First-principles data

[r2SCAN] ZrZn6O8 (space group Fm-3m, No. 225) (remark: without LO-TO splitting): top optical phonon = 645 cm⁻¹
[optPBE-vdW] Al5InP6 (space group C222, No. 21): volume = 21.8 Å³ per atom
[HSE06] Nb3VSe10 (space group P1): calculated band gap = 0.00 eV
[TM] MgCa3Te4 (space group Pm-3m, No. 221): mean electron mass = 0.15 electron masses
[PBEsol] In2AsBi (space group I-42d, No. 122): energy of formation = -0.05 eV per atom
[rVV10] NaF (space group I4/mmm): lowest optical phonon at the zone centre (negative if imaginary) = 99.30 cm⁻¹
[HISS] GaInMn6C2 (space group Fm-3m, No. 225), +2% uniaxial strain along [001], other dimensions held: net moment = 2.41 μB per atom
[optB88-vdW] InGaKCsCl6 (space group R3, No. 146): mean electron mass = 0.42 electron masses
[PBEsol] chalcopyrite AgGaSe2 (space group I-42d), at 1.5 GPa: volume = 23.7 Å³ per atom [experiment: AgGaSe2 (I-42d) at ambient pressure: volume = 24.26 Å³/atom (diffraction)]
[PBEsol] VH (space group Cccm, No. 66): resistivity at 300 K = 12.5 μΩ cm
[HSE06] In2Cu2Pt2TiZr (space group P-4m2, No. 115): calculated band gap = 0.00 eV
[HSE06] MgGeZn3O5 (space group Imm2, No. 44), on the lattice of MgCdZn3O5: calculated smallest direct gap = 1.847 eV
[PBEsol] Ba4SrTe5 (space group I4/mmm) (remark: without LO-TO splitting): top optical phonon = 130 cm⁻¹
[r2SCAN] GaIn5S8 (space group I-4, No. 82), at 4 GPa: volume = 21.4 Å³ per atom
[rMS-RPBEl] Mg2SeTe (space group R3m): volume = 31.0 Å³ per atom
[r2SCAN+rVV10] YbNi2Si2 (space group I4/mmm) (remark: doubtful: the average over energy may be far from the value at the Fermi level itself, and can even change the other way): density of states within about 0.2 eV of the Fermi level = 1.348 states/eV per atom
[r2SCAN] ZnCuAgSiTe4 (space group I-4, No. 82): energy of formation = -0.21 eV per atom
[HSE06] Ag4PdSr (space group P-6m2, No. 187), -2% biaxial strain in the (10-10) plane: density of states within about 0.2 eV of the Fermi level = 0.274 states/eV per atom, energy relative to the unstrained cell = 7.306 meV/atom, mean in-plane stress, positive in tension = -2.752 GPa
[MS-PBEl] PbSi3 (space group P-4m2, No. 115): volume = 24.5 Å³ per atom
[PBEsol] MoCoN2 (space group P6_3mc, No. 186): calculated band gap = 0.00 eV
[MACE-MPA-0 (machine-learned potential)] Sn2HgMgP4 (space group I-4, No. 82), +0.8% uniaxial strain along [001]: energy relative to the unstrained cell = 0.195 meV/atom, uniaxial stress, positive in tension = 0.300 GPa
[PBEsol] LaPtAs (space group I41md): density of states within about 0.2 eV of the Fermi level = 0.486 states/eV per atom, shear modulus (Hill average) = 41.13 GPa, Young's modulus (Hill average) = 110.6 GPa, elastic constant C11 = 164.6 GPa, elastic constant C12 = 85.61 GPa, elastic constant C13 = 89.24 GPa
[r2SCAN] ZnMg4O5 (space group R-3m, No. 166), at 6 GPa: lattice constant a = 2.947 Å, lattice constant c = 36.07 Å, density = 4.453 g/cm³, mean distance to the nearest neighbour = 2.077 Å, shortest distance from O to its first shell of neighbours = 2.065 Å, longest distance from O to its first shell of neighbours = 2.114 Å
[HSE06] NbYMg2O6 (space group R3, No. 146), on the lattice of Mg2ScNbO6: calculated smallest direct gap = 5.483 eV
[r2SCAN+SOC] Co3CaB (space group Pm-3m, No. 221) (remark: doubtful: the run may have ended in a false, metastable or unconverged electronic or spin state): density of states within about 0.2 eV of the Fermi level = 1.552 states/eV per atom, largest spin moment on one atom = 1.389 μB, largest orbital moment on one atom, in size = 0.186 μB
[rVV10] Te3SeO8 (space group Ama2, No. 40) (remark: doubtful: the cell and its end members may not have kept one structure): energy of mixing from SeO2 and TeO2 in the P42/mbc structure = -0.351 meV/atom
[MACE-MPA-0 (machine-learned potential)] Nb8AsP7 (space group Cmm2, No. 35): bulk modulus = 203 GPa
[PBEsol] Al3PAsSb (space group Imm2): lowest optical phonon at the zone centre (negative if imaginary) = 69.45 cm⁻¹
[rVV10] HgCdSeTe (space group P-6m2, No. 187): volume = 34.5 Å³ per atom
[r2SCAN] V2Na2MgBaO8 (space group P-3, No. 147) (remark: doubtful): mean electron mass = 4.73 electron masses
[vdW-DF2] ThOHCl (space group R-3m, No. 166): calculated smallest direct gap = 3.880 eV
[r2SCAN] GeSiN2O (space group Cm, No. 8), +1% biaxial strain in the (001) plane: volume = 13.0 Å³ per atom